First-principles data

HfWC2 in P-6m2 | r²SCAN | average DOS within approximately ±0.2 eV of the Fermi level 0.532 states/eV per atom | mean Fermi velocity ⟨vF⟩ 3.381 10⁵ m/s | direction-averaged Drude plasma frequency 4.073 eV | unscreened plasma energy in the basal plane 4.522 eV | unscreened plasma frequency along c 2.978 eV | orientationally averaged ρλ figure of merit 12.27 10⁻¹⁶ Ω m²
rock salt HfC, under uniaxial strain of +3% in the [001] direction | GGA-PBEsol | calculated density 12.68 g/cm3 | mean nearest-neighbour distance 2.293 angstrom | smallest first-neighbour distance of carbon 2.293 angstrom | first-shell C bond distance (max.) 2.373 angstrom | mean lateral strain ε_lat -0.460 %; vs experiment: unstrained HfC (cubic, Fm-3m): density 12.76 g/cm³ (theoretical density)
W3In in Fm-3m | r²SCAN | average DOS within approximately ±0.4 eV of the Fermi level 0.728 states/eV per atom
full-Heusler Ga2RhLi | vdW-DF-cx | average DOS within approximately ±0.2 eV of the Fermi level 0.404 states/eV per atom | mean Fermi velocity ⟨vF⟩ 7.938 10⁵ m/s
Al2AsP in P-4m2, (1+1) SL | GGA-PBEsol | atomic volume 21.7 Å^3/atom
MoP in P-6m2 | r²SCAN | atomic volume 14.4 Å^3/atom; vs experiment: volume 14.35 Å³/atom (diffraction)
VHf2CN2 in P3m1 | vdW-DF-cx (remark: doubtful: it includes the strain energy of another functional's geometry) | E_f -1.58 eV atom⁻¹
ZnAl2Se4 in I-4 | HSE06@PBE | theoretical energy gap 3.22 eV; vs experiment: band gap 3.52 eV (13 K, optical energy gap)
CuAu-ordered GaInP2 in P-4m2, +2% (001) biaxial strain | DFT-LDA | harmonic mean of the directional hole effective masses 0.161 m0 | E_strain 6.223 meV/atom | half-trace of the in-plane stress tensor (compression negative) 2.174 GPa
w-BN | revPBE+D3(BJ) | harmonic mean of the directional hole effective masses 0.693 m0
α-Ge, at 4.5 GPa | PET-OMAD-S (machine-learned potential) | bulk modulus 84 GPa; vs experiment: Ge (4-coordinated, Fd-3m) at ambient pressure: bulk modulus 75 GPa
InScN2 in P-4m2, +1% (001) biaxial strain | PET-MAD-S 1.6 (machine-learned potential) | atomic volume 15.2 Å^3/atom